Simulation summary

1. Ag3Cu2NiSn2 (space group Pm), under biaxial strain of +4.5% in the (001) plane, other dimensions fixed: PBEsol mean nearest-neighbour (NN) spacing 2.708 Å, smallest first-neighbour distance of nickel 2.612 Å, longest center-to-vertex distance in the Ni coordination polyhedron 3.385 Å
2. Sr2RuSnO6 (space group I4/m), +1.6% (001) biaxial strain: MACE-MPA-0 (machine-learned potential) average volume per atom 13.5 Å³/atom
3. CsCdI2Br (space group Pmmm), uniaxial strain ε = +1.2% along [010]: LDA (remark: without LO-TO splitting) highest Γ-point phonon frequency 154 cm^-1
4. CsSnBrCl2 (space group P4/mmm): r2SCAN calculated min. direct gap 0.456 eV [experimental value: CsSnBrCl2 (alloy, Pm-3m): band gap 2.42 eV (diffuse reflectance)]
5. α-quartz SiO2, +2.4% (0001) biaxial strain: PW91 strain energy 3.445 meV per atom, mean in-plane stress (negative in compression) 1.704 GPa
6. CsCl-type AuLi (space group Pm-3m): rVV10 (remark: without LO-TO splitting) highest Γ-point phonon frequency 306 cm^-1
7. LiNbNCl (space group P-6m2): PBEsol average volume per atom 13.1 Å³/atom
8. w-AlN, at 2.5 gigapascals: CHGNet 0.3.0+D3(BJ) (machine-learned potential) average volume per atom 10.3 Å³/atom [experimental value: AlN (P63mc) at ambient pressure: volume 10.43 Å³/atom (diffraction)]
9. Sr2MnReBi4 (space group I-4m2): LDA mean density of states in a window of roughly ±0.2 eV centred on E_F 0.544 states/eV per atom, degree of spin polarisation around E_F -20.06 %, max. atomic spin moment m_s 3.143 μB
10. cubic NbC: SCAN mean density of states in a window of roughly ±0.2 eV centred on E_F 0.352 states/eV per atom, ⟨v_F⟩ 8.531 10⁵ m/s
11. ScGa3Al2P6 (space group P3m1): PBEsol (remark: doubtful: the cell is unstable against strain in DFT) elastic stiffness constant C11 136.4 GPa, elastic stiffness constant C12 53.63 GPa, elastic stiffness constant C13 45.80 GPa, elastic stiffness constant C33 164.4 GPa, elastic stiffness constant C44 -36.51 GPa
12. La2PtZnGe2 (space group P-6m2), with the lattice vectors of La2PtCdGe2: PBEsol mean nearest-neighbour (NN) spacing 2.766 Å, average distance from the Zn site to its 3 nearest neighbors 2.554 Å
13. MgZn2O3 (space group P6_3mc): PW91 harmonic mean of the directional hole effective masses 0.696 m_0
14. LuGaSn (space group Imma), at 1.5 gigapascals: PBE+D3(BJ) average volume per atom 22.1 Å³/atom
15. Ti2N (space group P-3m1), on the lattice of Ti2O: PBE calculated band-gap energy 0.00 eV
16. WO2 (space group P4_2/mnm), with the lattice vectors of RuO2: AM05 mean density of states in a window of roughly ±0.2 eV centred on E_F 0.726 states/eV per atom